{"formula": "Ga₃Al₂N₄P", "sg": "R3m", "case": "under 9 GPa pressure", "xc": "r2SCAN", "change in volume [%]": -4.979}
{"formula": "ScTiRu6B", "sg": "P4/nmm", "xc": "SevenNet-0 (machine-learned potential)", "bulk modulus [GPa]": 218}
{"formula": "C₃₂H₁₆B₂Co₂O₈", "sg": "P-1", "case": "uniaxial strain ε = +2.4% along [100]", "xc": "r²SCAN+rVV10", "volume [Å³ per atom]": 11.4, "experimental value": "unstrained C32H16B2Co2O8 (P-1): volume 11.81 Å³/atom (93 K, diffraction)"}
{"formula": "MoCu₃RuNi₃", "sg": "Amm2", "xc": "vdW-DF", "density of states within about 0.4 eV of the Fermi level [states/eV per atom]": 1.049, "spin polarisation near the Fermi level [%]": -9.32, "largest spin moment on one atom [μB]": 0.791}
{"formula": "TaTiVMo₅", "sg": "I4mm", "xc": "PET-OMat-S (machine-learned potential)", "elastic constant C44 [GPa]": 38.95, "Poisson's ratio (Hill average)": 0.382, "longitudinal speed of sound in a polycrystal [km/s]": 5.334, "transverse speed of sound in a polycrystal [km/s]": 2.334, "elastic Debye temperature [K]": 313.2}
{"formula": "SrLa₂Cu₃Ag₃", "sg": "P-62m", "xc": "vdW-DF3-opt1", "density of states within about 0.2 eV of the Fermi level [states/eV per atom]": 0.658}
{"formula": "Mg2AgO6Cl", "sg": "R3", "xc": "EV93", "reflectance at 589 nm [%]": 13.53, "refractive index at 589 nm": 1.218, "extinction coefficient at 589 nm": 0.845, "refractive index at 193 nm": 1.851, "extinction coefficient at 193 nm": 0.537}
{"formula": "PdRu₆Sn₄", "sg": "P3m1", "case": "under 3 GPa pressure", "xc": "PBEsol", "density of states within about 0.4 eV of the Fermi level [states/eV per atom]": 0.989, "spin polarisation near the Fermi level [%]": -3.92, "largest spin moment on one atom [μB]": 0.413}
{"formula": "strontium digallide (SrGa₂)", "sg": "P6/mmm", "case": "uniaxial strain ε = +4.5% along [1-100]", "xc": "PBEsol+D3(BJ)", "density of states within about 0.2 eV of the Fermi level [states/eV per atom]": 0.575, "mean Fermi velocity [10⁵ m/s]": 4.661, "uniaxial stress, positive in tension [GPa]": 4.454}
{"formula": "LaCoInGaBi", "sg": "P1", "xc": "PBEsol", "volume [Å³ per atom]": 23.7}
{"formula": "Hf₂NiCu₃AlGa", "sg": "P3m1", "xc": "r2SCAN", "lattice constant a [Å]": 4.139, "lattice constant c [Å]": 15.81, "density [g/cm³]": 9.953, "mean distance to the nearest neighbour [Å]": 2.515, "shortest distance from Hf to its first shell of neighbours [Å]": 2.591, "longest distance from Hf to its first shell of neighbours [Å]": 3.176}
{"formula": "Sc₄SbS₂", "sg": "Cmcm", "case": "(001) biaxial strain, ε = -4.5%", "xc": "HISS", "calculated band gap [eV]": 0.00}
{"formula": "hcp Co", "sg": "P63/mmc", "xc": "PBEsol", "density [g/cm³]": 9.474, "mean distance to the nearest neighbour [Å]": 2.434, "lattice constant a [Å]": 2.455, "lattice constant c [Å]": 3.959, "mean distance from the Co site to its 12 nearest neighbours [Å]": 2.445, "experimental value": "density 8.9 g/cm³ (α, hexagonal), a = 2.51 Å (hcp, 298 K)"}
{"formula": "SrCa₄Bi₂O₂", "sg": "Pmm2", "xc": "SevenNet-0+D3(BJ) (machine-learned potential)", "volume [Å³ per atom]": 24.8}
{"formula": "Ag₂In₃Bi", "sg": "Fmm2", "xc": "BEEF-vdW", "volume [Å³ per atom]": 25.8}
{"formula": "Zr₂CoSi₂", "sg": "C2/m", "case": "uniaxial strain ε = +1.5% along [001]", "xc": "r2SCAN", "volume [Å³ per atom]": 16.0}
{"formula": "C₆Cl₄S₄", "sg": "P2₁/c", "case": "uniaxial [001] strain of +2.4%, laterally clamped", "xc": "vdW-DF-cx", "hole mass (harmonic mean over directions) [m_e]": 3.027}
{"formula": "Ta₂SiGe", "sg": "Pmmm", "xc": "r2SCAN", "volume [Å³ per atom]": 16.2}
{"formula": "LiIO3", "sg": "P63", "case": "+2% uniaxial strain along [0001]", "xc": "MACE-MPA-0 (machine-learned potential)", "energy relative to the unstrained cell [meV/atom]": 0.810, "uniaxial stress, positive in tension [GPa]": 0.941}
{"formula": "MnZnCr₃AlSe₈", "sg": "R3m", "xc": "MACE-MPA-0 (machine-learned potential)", "energy of formation [eV per atom]": -0.62}
{"formula": "GaAlS₃", "sg": "Cmc2₁", "case": "(010) biaxial strain, ε = -1.5%", "xc": "HSE06+D3", "calculated band gap [eV]": 3.70}
{"formula": "Pd2Se3", "sg": "Cmcm", "xc": "r²SCAN+rVV10", "onset of strong absorption (10 per μm) [eV]": 1.267, "reflectance at 589 nm [%]": 45.65, "refractive index at 589 nm": 3.837, "extinction coefficient at 589 nm": 2.200, "refractive index at 193 nm": 1.622, "extinction coefficient at 193 nm": 1.536}
{"formula": "Ga₂STe₂", "sg": "C2/m", "case": "+1.2% [001]/[010] shear strain", "xc": "LDA", "mean electron mass [electron masses]": 0.27}
{"formula": "Au2GaTe3", "sg": "Cc", "xc": "PBEsol", "energy of formation [eV per atom]": -0.12}